Simulation summary

Calculations on rhombohedral KInCl3 (No. 146) (-0.5% (0001) biaxial strain) with GGA-PBEsol yield a lowest optical phonon at the zone centre (negative if imaginary) of 54.58 cm⁻¹, a mean electronic relative permittivity of 3.556 and a long-wavelength refractive index (mean over directions) of 1.886.

Calculations on trigonal RaPbSeO6 (No. 149) (in the unit cell of RaPbTeO6) with HISS yield a theoretical smallest direct gap of 3.117 eV.

Calculations on tetragonal ordered Sn0.125Ge0.125Si0.75 (No. 111) (-2.4% (001) biaxial strain) with r²SCAN (remark: doubtful: the gap is so narrow that the bands may be crossed or inverted) yield a theoretical band gap of 0.05 eV.

With revPBE0, we obtain for trigonal CuInSe2 (No. 156) (remark: doubtful: the run may have ended in a false, metastable or unconverged electronic or spin state) a theoretical smallest direct gap of 0.345 eV. In the lab, CuInSe2 (chalcopyrite, I-42d) shows a band gap of 1.05 eV (direct).

With LDA, we obtain for orthorhombic SnS2 (No. 72) a theoretical band gap of 1.80 eV. When SnS2 (P-3m1) is measured, the band gap is 2.21 eV (single crystal, grown by chemical vapor transport).

With GGA-PBEsol, we obtain for monoclinic KRbIn2As2O (No. 8) (shear strain of +0.75% between the [010] and [100] directions) an energy relative to the unstrained cell of 0.086 meV/atom and a shear stress of 0.140 GPa.

Calculations on trigonal Zr3NbSi2C2 (No. 156) with r²SCAN yield a density of 5.955 g/cm³, a mean distance to the nearest neighbour of 2.402 Å, a lattice constant a of 3.290 Å, a lattice constant c of 13.29 Å and a mean distance from the Si site to its 12 nearest neighbours of 3.042 Å.

With HSE, we obtain for orthorhombic Ga5AlP6 (No. 25) a theoretical band gap of 2.26 eV.

With HISS, we obtain for ThSi2-type YSi2 (No. 141) (uniaxially strained by -1.5% along [100]) a theoretical band gap of 0.00 eV. As measured, unstrained YSi2 (phase not stated) has a band gap of 0 eV (metallic, no gap).

Calculations on monoclinic BaAl2O4 (No. 5) with r²SCAN (remark: doubtful) yield a volume of 14.9 Å³ per atom. In experiments on BaAl2O4 (P6322), the volume is 14.88 Å³/atom (diffraction).

Calculations on CsCl-type TiRu with revTPSS yield a theoretical band gap of 0.00 eV. As measured, it has a band gap of 0 eV (B2, a metal, no gap).

With LDA, we obtain for tetragonal CdSnSe2 (No. 123) (in the unit cell of CdPbSe2) a density of states within about 0.2 eV of the Fermi level of 0.203 states/eV per atom and a mean Fermi velocity of 7.003 10⁵ m/s.

With r²SCAN, we obtain for BiSbOSe2 (Cmc21) a density of 6.917 g/cm³, a mean distance to the nearest neighbour of 2.458 Å, a lattice constant a of 3.908 Å, a lattice constant b of 16.49 Å, a lattice constant c of 7.518 Å and a mean distance from Bi to its nearest neighbour of 2.281 Å.

With HSEsol, we obtain for RuB2-type OsB2 (biaxially strained by +2% in the (001) plane, cell otherwise fixed) a density of states within about 0.2 eV of the Fermi level of 0.132 states/eV per atom, an energy relative to the unstrained cell of 17.38 meV/atom and a mean in-plane stress, positive in tension of 14.83 GPa.

With SevenNet-0 (machine-learned potential), we obtain for rhombohedral PbSnS2 (No. 160) a volume of 27.2 Å³ per atom.

Calculations on Sr2Au2NiO2Se2 (I4/mmm) (on the lattice of Sr2Ag2NiO2Se2) with r²SCAN (remark: doubtful) yield a lowest optical phonon at the zone centre (negative if imaginary) of -64.89 cm⁻¹.

With PET-MAD-S 1.6 (machine-learned potential), we obtain for tetragonal AgBSe2 (No. 122) a volume of 19.1 Å³ per atom.

With PET-OMat-S (machine-learned potential), we obtain for Hf2ZrTa3Ti6 (Cmmm) a volume of 18.9 Å³ per atom.

Calculations on La2PbSnO6 (R-3) with PET-OMAD-S (machine-learned potential) yield a lowest optical phonon at the zone centre (negative if imaginary) of 55.32 cm⁻¹.

With vdW-DF-C09, we obtain for triclinic AuO2F6 (No. 2) (under 1 GPa pressure) a largest spin moment on one atom of 0.510 μB.

With GGA-PBEsol, we obtain for Sb6WO12 (R-3) (remark: doubtful: two programs disagree under PBEsol) a volume of 15.4 Å³ per atom.

Calculations on KNaLi2Be4Sb4 (C2/m) with r²SCAN (remark: doubtful: this method may have relaxed the cell to another structure than the given one) yield a mean electronic relative permittivity of 9.200.

Calculations on Ca3SiO (Pm-3m) with SCAN0 yield a theoretical band gap of 1.16 eV. In the lab, Ca3SiO (Pnma) shows a band gap of 0.87 eV (powder, diffuse reflectance).

Calculations on SrAg2GeP (I4mm) with GGA-PBEsol yield a formation energy of -0.46 eV per atom.

With LAK, we obtain for hexagonal BaPdO3 (No. 186) an electron effective mass of 1.57 electron masses.

With r²SCAN, we obtain for monoclinic SrSe3 (No. 7) a bulk modulus of 31 GPa.

With PET-MAD-S 1.6 (machine-learned potential), we obtain for monoclinic ordered Ta0.75Nb0.25Pd2 (No. 12) a transverse speed of sound in a polycrystal of 2.349 km/s and an elastic Debye temperature of 314.4 K.

With r²SCAN, we obtain for Y2AlInO6 (Cm) a formation energy of -3.21 eV per atom.

With GGA-PBEsol, we obtain for TaVC (P31m) a volume of 12.1 Å³ per atom.

With r²SCAN+rVV10, we obtain for trigonal In2ZrF6 (No. 164) (-2.4% (0001) biaxial strain) a strain normal to the (0001) plane of 2.567 %.

With LDA, we obtain for triclinic BiSbNb2O8 (No. 2) an electron effective mass of 1.56 electron masses.

Calculations on tetragonal KIn4 (No. 139) with BEEF-vdW yield a density of states within about 0.2 eV of the Fermi level of 0.425 states/eV per atom.